Task: estimate the r2SCAN meta-GGA result for a neutral Mg vacancy (site 1 of 2) in MgZn3O4 (Cm) (32-atom cell).
Answer: total spin magnetic moment of the cell 1.964 μB and largest local spin magnetic moment μ_spin 0.414 μB

Q: What does r2SCAN+D3(BJ) give for CsRbPtCl3Br3 (R3m) (remark: doubtful: it includes the strain energy of another functional's geometry)?
A: The E_mix (ref. Rb2PtCl3Br3 and Cs2PtCl3Br3, both R3m) is 2.695 meV per atom.

Task: estimate the DFT (PBEsol) result for tetragonal Ta2Al2Bi2LiKO12 (I4mm, no. 107) (remark: doubtful).
Answer: conduction-band effective mass 0.42 m_0

Q: What does rev-vdW-DF2 give for monoclinic MoWO6 (Pm, no. 6)?
A: The cell volume per atom is 12.7 Å^3/atom.

Q: What does DFT (PBEsol) give for a (100) film of WO2 (about 10 Å thick, with Se for the outermost O)?
A: The vacuum work function is 4.12 eV.

Q: What does DFT (PBEsol) give for a neutral vacant Se site (site 3 of 3) in a sheet of Ga6TeSe5 (cell size N_atoms = 36)?
A: The distance between the outermost atomic planes is 5.071 angstrom, the average outward breathing displacement of the defect's nearest neighbours is -0.278 angstrom and the largest host-atom relaxation distance is 0.331 angstrom.

Q: What does HSE06 hybrid DFT give for tetragonal LaVO4 (I41/amd)?
A: The computed maximum bandgap in the neighbourhood of the Fermi energy is 4.535 eV and the computed ε(lowest unoccupied) − ε(highest occupied) is 4.535 eV.
In the lab, LaVO4 (monoclinic monazite, P21/c) shows a band gap of 3.5 eV (powder).

Task: estimate the r2SCAN meta-GGA result for the (100) face of tetragonal CdTl2GeTe4 (I-42m, no. 121) (d_slab = 8.3 Å).
Answer: EA 4.31 eV

Q: What does DFT (PBEsol) give for the (010) face of orthorhombic GaAl2As3 (Imm2, no. 44) (d_slab = 6.1 Å) (remark: doubtful: it includes the strain energy of another functional's geometry)?
A: The surface energy per unit area is 0.88 J/m^2.

Task: estimate the revTPSS result for tetragonal LiInO (P4/mmm, no. 123).
Answer: electronic DOS in a window of about ±0.4 eV centered on the Fermi energy 0.151 states/eV per atom

Task: estimate the SCAN result for a neutral Cu interstitial defect in phenacite-type Ge3N4 (cell size N_atoms = 28).
Answer: computed maximum bandgap in the neighbourhood of the Fermi energy 1.827 eV and computed ε(lowest unoccupied) − ε(highest occupied) 0.000 eV

Q: What does DFT (PBEsol) give for the (001) surface of Ti4VN5 (Immm) (7.4 Å film)?
A: The surface energy per unit area is 3.10 J/m^2.

Task: estimate the PBE+D3(BJ) result for the (111) face of cuprite-type Ag2O (d_slab = 5.6 Å).
Answer: surface energy per unit area 0.85 J/m^2

Task: estimate the DFT (PBE) result for the neutral Mg self-interstitial in rhombohedral ScMg (R-3m, no. 166) (cell size N_atoms = 32).
Answer: electronic DOS in a window of about ±0.4 eV centered on the Fermi energy 1.003 states/eV per atom

Q: What does r2SCAN meta-GGA give for trigonal AlNbN2 (P-3m1, no. 164)?
A: The computed electronic band gap is 0.00 eV.

Q: What does PBE0@PBE give for Na4SiGeO6 (Cm)?
A: The computed electronic band gap is 5.92 eV.

Task: estimate the DFT (PBE) result for the (11-20) face of rhombohedral Zn3HgCdS5 (R3m, no. 160) (d_slab = 5.9 Å).
Answer: computed electronic band gap 2.32 eV

Q: What does DFT (PBEsol) give for orthorhombic GaTlTeSe (Ima2, no. 46)?
A: The cell volume per atom is 27.5 Å^3/atom.

Task: estimate the DFT-LDA result for the (11-20) face of rhombohedral BiNaF4 (R-3m, no. 166) (d_slab = 4.0 Å).
Answer: valence band maximum below the vacuum level 6.88 eV

Task: estimate the HSE06 hybrid DFT result for a neutral Li interstitial defect in rhombohedral SnSi4C5 (R3m, no. 160) (cell size N_atoms = 30).
Answer: computed ε(lowest unoccupied) − ε(highest occupied) 0.000 eV and largest local spin magnetic moment μ_spin 0.022 μB

Q: What does DFT (PBE) give for monoclinic NbYO4 (P2/c, no. 13)?
A: The computed minimum direct energy gap is 3.705 eV.
Experimentally, NbYO4 (monoclinic fergusonite, C2/c) has a band gap of 4.55 eV (powder, UV-vis diffuse reflectance).

Q: What does DFT (PBE) give for a Cl-on-Se substitution (next to 1 Hf and 2 Ta) in a sheet of TaHfSe4 (6.25% Cl substitution)?
A: The vacuum work function is 4.82 eV.

Task: estimate the PBE+rVV10L result for the (001) face of tetragonal RhLi4H4 (I4/m, no. 87) (d_slab = 4.1 Å).
Answer: vacuum work function 3.11 eV

Task: estimate the r2SCAN meta-GGA result for a Sn-on-In substitution in trigonal AlInScN3 (P3m1, no. 156) (1-in-4 replacement) (remark: doubtful: it includes the strain energy of another functional's geometry).
Answer: substitution energy 1.48 eV